DFT results

- anduoite (ruthenium diarsenide): SCAN formation energy -0.48 eV per atom
- orthorhombic aluminum chloride oxide in Pmmn: BEEF-vdW, with its ensemble's spread formation energy -2.41 eV per atom [expt.: formation enthalpy = -794.8 kJ/mol (powder, 298 K, solution calorimetry)]
- orthorhombic CsGdZnTe$_3$ in Cmcm: revPBE+D3 formation energy -1.05 eV per atom
- tetragonal Pb$_2$MnO$_4$ in P$\bar{4}$2$_1$c: r²SCANh formation energy -1.56 eV per atom